Simulation summary

We ran DFT (r2SCAN) on Na₂SnGeCl₆ [#146] (-1.5% uniaxial strain along [1-100]) and found that its volume is 30.1 A^3/atom. When MgTe (P63mc) at ambient pressure is measured, the volume is 33.00 Å³/atom (diffraction). When MgTe [#160] (at 1 GPa) is calculated with DFT-PBEsol, the volume is 32.5 A^3/atom.